CoNiSi$_{4}$ in C2/m, No. 12, (100) face, 12.3 Å thick film
functional: LDA
remark: doubtful: it includes the strain energy of another functional's geometry
E$_{surf}$: 1.64 J m-2

Ag in Fm-3m, (001) surface, 12.0 Å film
functional: r2SCAN
electron work function: 4.21 eV
experiment: work function = 4.64 eV (fcc, single crystal, (001) face)

W3S4Se2 in Cm, sheet, 2 layers
functional: PBE
remark: doubtful
ionisation energy: 5.58 eV

MoSSe in P3m1
functional: HSE06@PBE
theoretical widest band gap in the vicinity of the Fermi level: 1.019 eV
theoretical energy gap between occupied and unoccupied states: 1.019 eV
experiment: MoSSe (P3m1): optical gap = 1.68 eV (film, 1 layer, photoluminescence)

scheelite-type HfGeO$_{4}$, (001) face, 10.6 Å thick film
functional: PBE0@PBE
theoretical band gap: 6.14 eV

InAlN$_{2}$ in I$\bar{4}$2d, No. 122, (110) face, 6.7 Å thick film
functional: PBE
E$_{surf}$: 1.69 J m-2

HfZrO4 in P21
functional: AM05
formation energy: -3.55 eV/atom

Pt$_{2}$Al$_{3}$ in P$\bar{3}$m1, No. 164, (10$\bar{1}$0) face, 3.6 Å thick film
functional: PET-OMAD-S (machine-learned potential)
E$_{surf}$: 2.06 J m-2

Li$_{4}$La$_{2}$TlIn in R$\bar{3}$m, No. 166, Si$_{Tl}$, 1/4 substitution
functional: PBE
mean density of states in a window of roughly ±0.4 eV centred on E$_{F}$: 0.352 states/eV per atom

Al2SeS in P-3m1, sheet, 2 layers
functional: RPBE+D3
ionisation energy: 5.59 eV

MoAl5 in P6322, neutral Al vacancy (site 3 of 3), 36-atom cell, Al-rich
functional: r2SCAN
defect formation energy: 2.23 eV

rock-salt HfN in Fm-3m, (110) surface, 9.6 Å film
functional: PBE
electron work function: 3.70 eV
experiment: HfN (Fm-3m): work function = 3.7 eV

InAlP$_{2}$ in Pmn2$_{1}$, No. 31, (100) face, 8.0 Å thick film
functional: r2SCAN
E$_{surf}$: 0.74 J m-2

monoclinic NbTe$_{2}$ in C2/m, No. 12, Ta$_{Nb}$ (site 1 of 2), 1/9 substitution
functional: r2SCAN+D3(BJ)
a: 14.69 Å
unit-cell parameter b: 3.662 Å
unit cell dimension c: 9.405 Å
average distance from the impurity site to the 6 nearest atoms: 2.833 Å
atomic volume change ΔΩ/Ω$_{0}$: 0.064 %

Ge$_{2}$Si in P3m1, No. 156, neutral V$_{Si}$ (site 4 of 4), 48-atom supercell
functional: LDA
maximum atom-resolved spin moment: 0.000 μB

MoRu in P-6m2
functional: PBE
mean density of states in a window of roughly ±0.2 eV centred on E$_{F}$: 0.895 states/eV per atom
Fermi velocity averaged over the Fermi surface: 5.185 10⁵ m/s